trigonal PbCeCl₆ (No. 163)
functional: r²SCAN+rVV10
ΔE_f: -1.94 eV/atom

rhombohedral KTl₃F₆ (No. 148)
functional: HSE06 hybrid DFT
calculated minimum direct band gap: 4.71 eV
calculated density: 6.28 g cm⁻³
energy relative to competing phases: -16 meV/atom

NaCaVO4 (Cmcm)
functional: r²SCAN+rVV10
calculated density: 3.09 g cm⁻³
energy relative to competing phases: 10 meV/atom
E_coh: 5.68 eV/atom

cubic Ru₂BeSi (No. 225)
functional: r2SCAN meta-GGA
average volume per atom: 11.5 A^3/atom

orthorhombic CsAgCl₂ (No. 47)
functional: r2SCAN meta-GGA
average volume per atom: 31.1 A^3/atom
expt.: CsAgCl2 (Cmcm): volume = 29.84 Å³/atom (diffraction)

cubic CoSbS (No. 198)
functional: DFT (PBE)
calculated density: 7.07 g cm⁻³
energy relative to competing phases: 13 meV/atom
E_coh: 3.94 eV/atom
expt.: density = 7.08 g/cm³ (ullmannite type, high-pressure modification, 298 K, X-ray density)

cubic RbK₂FeF₆ (No. 225)
functional: r²SCAN+U
average volume per atom: 18.4 A^3/atom

LiCuMnS2 (Fdd2)
functional: HSE06 hybrid DFT
calculated minimum direct band gap: 2.97 eV
calculated density: 3.46 g cm⁻³

cubic EuNbO₃
functional: DFT (PBE)
bulk modulus B: 177 GPa

trigonal LuAl₃SbSe₅ (No. 162)
functional: r²SCAN+rVV10
magnetic moment per atom: 0.00 Bohr magnetons per atom

rhombohedral CsAuF₆ (No. 148)
functional: r²SCAN+rVV10
bulk modulus B: 20 GPa

TaBe4C3 (P3m1)
functional: r2SCAN meta-GGA
remark: the magnetic order is undecided
magnetic moment per atom: 0.04 Bohr magnetons per atom

tetragonal BaLaAlO₄ (No. 107)
functional: r2SCAN meta-GGA
calculated minimum direct band gap: 3.25 eV

LiMo2O4 (P21)
functional: r²SCAN+U
calculated VBM–CBM gap: 0.50 eV

monoclinic Li₂FeCl₅ (No. 15)
functional: a test of r²SCAN+U's magnetic order (no splitting calculated)
average altermagnetic spin splitting (HSE06): 0.000 eV

tetragonal Na₄Fe₃SbO₈ (No. 96)
functional: r²SCAN+U
average volume per atom: 11.1 A^3/atom